{"formula": "CrRh", "sg": "Pmma", "case": "+3.6% shear strain between [010] and [001]", "xc": "r²SCAN", "computed bandgap energy [eV]": 0.00}
{"formula": "C6H5NO3", "sg": "P21/m", "case": "at 1 GPa", "xc": "LMBJ", "computed bandgap energy [eV]": 3.19}
{"formula": "tetragonal Ta₃HfO₈", "sg": "I4/mmm", "xc": "WC", "computed bandgap energy [eV]": 0.00}
{"formula": "tetragonal La₂Ir₃CuGa₄", "sg": "P4̄m2", "case": "-2% biaxial strain in the (110) plane", "xc": "HSEsol", "computed bandgap energy [eV]": 0.00}
{"formula": "Pt6FeIr", "sg": "P-3m1", "xc": "PBEsol+DMFT", "computed bandgap energy [eV]": 0.00}
{"formula": "Heusler Co₂MnGa", "case": "-2.4% uniaxial strain along [110]", "xc": "LDA (VWN)", "computed bandgap energy [eV]": 0.00, "experiment": "unstrained Co2MnGa (L2_1 full Heusler, Fm-3m): band gap = 0 eV (metallic, no gap)"}
{"formula": "trigonal HgMn₃Se₃Te", "sg": "P3m1", "case": "spins ferromagnetic", "xc": "HISS", "computed bandgap energy [eV]": 1.24}
{"formula": "cubic Li₂ZnSn", "sg": "F4̄3m", "xc": "r²SCAN", "remark": "doubtful: so small a gap may close between the k-points", "computed bandgap energy [eV]": 0.05}
{"formula": "tetragonal WO₃", "sg": "P4/ncc", "xc": "LDA", "remark": "doubtful: the cell's symmetry or starting geometry may have kept it from a lower structure", "computed bandgap energy [eV]": 0.49, "experiment": "WO3 (P21/c): band gap = 2.7 eV"}
{"formula": "monoclinic Nb₂NiBi", "sg": "P2₁/m", "case": "+0.5% biaxial strain in the (010) plane", "xc": "r²SCAN+SOC", "computed bandgap energy [eV]": 0.00}
{"formula": "NiAs-type MgTe", "sg": "P6₃/mmc", "xc": "LC-ωPBE", "computed bandgap energy [eV]": 5.81, "experiment": "MgTe (F-43m): band gap = 3.6 eV"}
{"formula": "Ba2Cu4Sn3Bi", "sg": "P-4m2", "case": "+1% biaxial strain in the (100) plane", "xc": "HSE", "computed bandgap energy [eV]": 0.00}